We ran DFT (PBEsol) on orthorhombic Nb1 O4 Ru1 (space group Cmmm, no. 65) and found that its magnetic moment is 0.15 μB per atom.

We ran DFT (PBE) on Li4Sr (space group P63/mmc) (-1.2% uniaxial strain along [0001]) and found that its mean transverse strain is 0.281 %.

When trigonal ordered Ga<sub>0.75</sub>Al<sub>0.25</sub>N (space group P3m1, no. 156) (at 10 GPa) is calculated with HSE06@PBE, the calculated smallest direct gap is 4.053 eV. In experiments on Ga0.75Al0.25N (alloy, P63mc), the band gap is 3.95 eV (film, 106 nm, 300 K, spectroscopic ellipsometry).

When trigonal Ga3 In1 Se2 Te2 (space group P3m1, no. 156) is calculated with PBE+D3 (remark: doubtful: it includes the strain energy of another functional's geometry), the formation energy is -0.43 eV per atom.

We ran PET-OMat-S (machine-learned potential) on NiAs-type manganese selenide (+0.5% uniaxial strain along [1-100]) and found that its lowest optical phonon at the zone centre (negative if imaginary) is 126.5 cm⁻¹.

When tetragonal Hf1 Se5 W1 (space group I4mm, no. 107) is calculated with DFT (PBE), the formation energy is -0.24 eV per atom.

We ran DFT-LDA on cubic Ag1 Ba2 Sb1 (space group Fm-3m, no. 225) and found that its lowest optical phonon at the zone centre (negative if imaginary) is 57.31 cm⁻¹.

When HgZnSe2 (space group P3m1) (+1% uniaxial strain along [0001]) is calculated with DFT (PBEsol), the volume is 25.7 Å³ per atom.

We ran MACE-MPA-0 (machine-learned potential) on NaTi2CAs (space group P4mm) (-3.6% uniaxial strain along [100]) and found that its volume is 19.7 Å³ per atom.

We ran r2SCAN+D3(BJ) on α-beryllium chloride (space group Ibam, no. 72) (+3.6% biaxial strain in the (001) plane) and found that its volume is 23.4 Å³ per atom. In the lab, unstrained BeCl2 (Ibam) shows a volume of 22.58 Å³/atom (diffraction).

When orthorhombic Co1 Ga1 Pd1 (space group Pnma, no. 62) is calculated with DFT (PBE), the magnetic moment is 0.00 μB per atom.

When rhombohedral Ag1 C2 Fe1 O6 (space group R-3, no. 148) is calculated with PBE0 (remark: not the ground state), the calculated band gap is 3.15 eV.

We ran DFT (PBE) on tetragonal Co1 Ga3 (space group P4<sub>2</sub>/mnm, no. 136) and found that its volume is 16.0 Å³ per atom. When Co1 Ga3 (P42/mnm) is measured, the volume is 15.64 Å³/atom (diffraction).

We ran MACE-MPA-0 (machine-learned potential) on tetragonal Co1 Fe3 Mn1 Ni1 (space group P4mm, no. 99) and found that its bulk modulus is 144 GPa.

When rhombohedral Cu2 La1 Si1 (space group R-3m, no. 166) is calculated with DFT (PBEsol), the density of states within about 0.2 eV of the Fermi level is 0.575 states/eV per atom and the mean Fermi velocity is 4.740 10⁵ m/s.

We ran DFT (PBE) on monoclinic C1 O8 Si3 (space group C2/m, no. 12) and found that its calculated smallest direct gap is 3.293 eV.

We ran DFT (PBE) on Rh2O3 (space group R-3c) (+1.5% biaxial strain in the (10-10) plane, other dimensions held) and found that its hole mass (harmonic mean over directions) is 2.328 m_e, its energy relative to the unstrained cell is 7.193 meV/atom and its mean in-plane stress, positive in tension is 6.798 GPa.

We ran DFT (PBE) on cubic lead titanate (space group Pm-3m, no. 221) and found that its calculated band gap is 1.68 eV.

We ran revTPSS on Fe2AuGa (space group Fm-3m) and found that its magnetic moment is 1.22 μB per atom.

When trigonal C6 Hf1 Nb2 Ta2 Ti1 (space group P3m1, no. 156) (+2.4% uniaxial strain along [0001]) is calculated with PET-OMat-S (machine-learned potential), the energy relative to the unstrained cell is 7.503 meV/atom and the uniaxial stress, positive in tension is 8.912 GPa.

We ran DFT (PBEsol) on PtCoO<sub>2</sub> delafossite (+1% uniaxial strain along [0001]) and found that its lattice constant a is 2.798 Å, its lattice constant c is 17.91 Å, its density is 11.74 g/cm³, its mean distance to the nearest neighbour is 1.918 Å, its shortest distance from Pt to its first shell of neighbours is 2.004 Å and its longest distance from Pt to its first shell of neighbours is 2.004 Å. In experiments on unstrained PtCoO2 (delafossite, R-3m), a = 2.82, c = 17.8 Å.

We ran PBE+D3(BJ) on trigonal Hf1 S1 Se1 (space group P-3m1, no. 164) (remark: without LO-TO splitting) and found that its highest zone-center phonon is 319 cm⁻¹.

We ran PET-OMAD-S (machine-learned potential) on cubic K2 O6 P1 Ta1 (space group Fm-3m, no. 225) and found that its volume is 10.5 Å³ per atom.

When hexagonal K1 Sb1 Sn1 (space group P6<sub>3</sub>mc, no. 186) is calculated with r2SCAN meta-GGA, the formation energy is -0.43 eV per atom.

We ran DFT (PBEsol) on Ga4Al3SbAs6 (space group R3m) (at 1.5 GPa) and found that its lattice constant a is 4.029 Å, its lattice constant c is 69.10 Å, its density is 4.775 g/cm³, its mean distance to the nearest neighbour is 2.449 Å and its mean distance from the Sb site to its 4 nearest neighbours is 2.566 Å.

We ran DFT (PBE) on cubic In3 O4 (space group Fd-3m, no. 227) and found that its calculated band gap is 0.00 eV.

When B2 MgAu (space group Pm-3m) is calculated with DFT (PBE), the density of states within about 0.2 eV of the Fermi level is 0.280 states/eV per atom, the mean Fermi velocity is 12.99 10⁵ m/s, the shear modulus (Hill average) is 30.55 GPa, the Young's modulus (Hill average) is 81.58 GPa, the elastic constant C11 is 102.0 GPa and the elastic constant C12 is 72.83 GPa.

We ran PET-OMAD-S (machine-learned potential) on rhombohedral As1 Sb3 (space group R-3m, no. 166) (+3% biaxial strain in the (0001) plane) (remark: without LO-TO splitting) and found that its highest zone-center phonon is 154 cm⁻¹.

When tetragonal Mg2 O3 Zn1 (space group I4/mmm, no. 139) (+1.6% uniaxial strain along [100], other dimensions held) is calculated with LAK, the calculated band gap is 3.32 eV.

We ran PET-OMat-S (machine-learned potential) on GaB3N2P2 (space group P3m1) and found that its shear modulus (Hill average) is 120.7 GPa, its Young's modulus (Hill average) is 294.1 GPa, its elastic constant C11 is 316.4 GPa, its elastic constant C12 is 126.6 GPa, its elastic constant C13 is 48.29 GPa and its elastic constant C33 is 493.5 GPa.

When L12 Pd<sub>3</sub>Fe is calculated with DFT (PBE), the magnetic moment is 1.08 μB per atom. Experimentally, it has a saturation moment per atom of 1.09 μB (experimental moment per formula unit).

We ran r2SCAN meta-GGA on rhombohedral La1 O6 Y3 (space group R3, no. 146) and found that its electron effective mass is 0.61 electron masses.